With PET-OMat-S (machine-learned potential), we obtain for ordered Zr0.5Ti0.5H (No. 25) a bulk modulus B of 113 GPa. With SevenNet-l3i5 (machine-learned potential), we obtain for MnFePd3Ni3 (No. 115) an elastic stiffness coefficient c11 of 187.3 GPa, an elastic stiffness coefficient c12 of 195.9 GPa, an elastic stiffness coefficient c13 of 130.3 GPa, an elastic stiffness coefficient c33 of 195.7 GPa and an elastic stiffness coefficient c44 of 56.55 GPa. Calculations on Co2Au3 (R-3m) (on the lattice of Co2Cu3) with DFT-PBE yield a mean nearest-neighbour (NN) spacing of 2.509 Å and an Au-site bond length averaged over the 12 nearest neighbours of 2.556 Å. Calculations on ordered Sn0.2Si0.8C (No. 156) (-3.6% biaxial strain in the (0001) plane) with DFT-PBE yield a unit-cell parameter a of 3.082 Å, a lattice parameter c of 13.27 Å, a ρ of 4.428 g cm⁻³, a mean nearest-neighbour (NN) spacing of 1.896 Å, a minimum first-shell distance around Sn of 2.038 Å and a longest Sn bond length in the first coordination shell of 2.196 Å. Calculations on CoCu (Pmmn) (on the lattice of PtCu) with RPBE (remark: doubtful) yield a mean Fermi speed of 2.768 10⁵ m/s. With DFT-PBEsol, we obtain for RhPtAl2 (No. 123) (-0.75% biaxial strain in the (001) plane) a density of states within about 0.2 eV of the Fermi energy of 0.424 states/eV per atom, a mean Fermi speed of 5.588 10⁵ m/s, an E(ε) − E(0) of 1.724 meV/atom and a mean in-plane normal stress in the tension-positive convention of -2.640 GPa. With DFT-PBE, we obtain for InGa3Al2N6 (P3m1) (+2.25% biaxial strain in the (0001) plane, other dimensions held) a harmonic mean of the directional hole effective masses of 0.680 m_0, an E(ε) − E(0) of 14.38 meV/atom and a mean in-plane normal stress in the tension-positive convention of 8.244 GPa. Calculations on K2ZnZrSe4 (No. 216) with SevenNet-0 (machine-learned potential) yield a bulk modulus B of 69 GPa. Calculations on ScInGaN3 (No. 44) (+2.4% biaxial strain in the (001) plane) with GW (G0W0@PBE) yield a computed minimum direct band gap of 2.172 eV. With GW (G0W0@PBE), we obtain for HfZr3O8 (P-4m2) a computed energy band gap of 5.69 eV. With DFT-HSE06, we obtain for SiO2 (No. 152) (at 9 GPa) a computed minimum direct band gap of 8.399 eV. As measured, SiO2 (P42/mnm) at ambient pressure has an optical gap of 8.75 eV (single crystal, 290 K, optical absorption threshold). Calculations on Ni2InSb3O8 (No. 40) with DFT-r2SCAN yield a largest on-site spin moment of 1.670 μB.